Calculated properties

We ran B3LYP on F6FeK (R-3m) and found that its volume per atom is 15.1 Å^3/atom.
When GeSiTa (F222) is calculated with TM, the volume per atom is 15.1 Å^3/atom.
We ran HSE on Cl5ORb2W (I4mm) (-0.75% [001] uniaxial strain) and found that its volume per atom is 28.3 Å^3/atom.
When AlO6Sr2Ti (Fm-3m) is calculated with HSE12+SOC, the volume per atom is 11.3 Å^3/atom.
We ran HSE on hafnium digermanide (P6222) and found that its volume per atom is 17.6 Å^3/atom. Measurements on HfGe2 (Cmcm) find a volume of 18.03 Å³/atom (diffraction).
We ran GGA-PBEsol on Cu2LaY (Amm2) and found that its volume per atom is 22.3 Å^3/atom.
We ran LDA on AlIrZn2 (I-4m2) and found that its volume per atom is 13.2 Å^3/atom.
When Ge5Hf2Si3 (R3m) is calculated with r²SCAN, the volume per atom is 24.0 Å^3/atom.
We ran r²SCAN+rVV10 on Tl2BaSn2Te4 (C2/m) and found that its volume per atom is 35.8 Å^3/atom.
When Hf3PbO8 (Immm) is calculated with SevenNet-0 (machine-learned potential), the volume per atom is 13.1 Å^3/atom.
We ran r²SCAN+D4 on AgCl4Cu3 (I-42m) (biaxially strained by -0.8% in the (001) plane) and found that its volume per atom is 20.5 Å^3/atom.
When B5N2P2As (Cm) is calculated with HISS, the volume per atom is 9.3 Å^3/atom.
We ran r²SCAN on CdLiPS4 (I-4) and found that its volume per atom is 23.6 Å^3/atom.
When Cl6CsInK2 (R3) (biaxially strained by -2% in the (0001) plane) is calculated with PET-MAD-S 1.6+D3(BJ) (machine-learned potential), the volume per atom is 33.2 Å^3/atom.
We ran MS0 on GeSSc2 (R-3m) and found that its volume per atom is 19.6 Å^3/atom.
When GeO8Si2Ti (Immm) is calculated with r²SCAN, the volume per atom is 8.8 Å^3/atom.
When MnRh2Al3 (P4/mmm) is calculated with SOGGA, the volume per atom is 12.8 Å^3/atom.
We ran PET-OMat-S (machine-learned potential) on tripotassium phosphide (P63/mmc) and found that its volume per atom is 36.3 Å^3/atom.
We ran LDA on Ga4Al3P3Sb4 (R3m) and found that its volume per atom is 24.4 Å^3/atom.
When palladium is calculated with MEAM (force field), the volume per atom is 14.7 Å^3/atom. Experimentally, it has a volume of 14.71 Å³/atom (diffraction).
We ran r²SCAN on half-Heusler lithium zinc antimonide and found that its volume per atom is 21.3 Å^3/atom.
When AlGaNP (R3m) (under an applied pressure of 2 GPa) is calculated with MACE-MPA-0 (machine-learned potential), the volume per atom is 15.5 Å^3/atom.
We ran r²SCAN on C40 vanadium disilicide and found that its volume per atom is 12.5 Å^3/atom. In experiments on it, the volume is 12.82 Å³/atom (diffraction).
We ran HSE06+D3(BJ) on zirconium disulphide (C2/m) and found that its volume per atom is 21.6 Å^3/atom.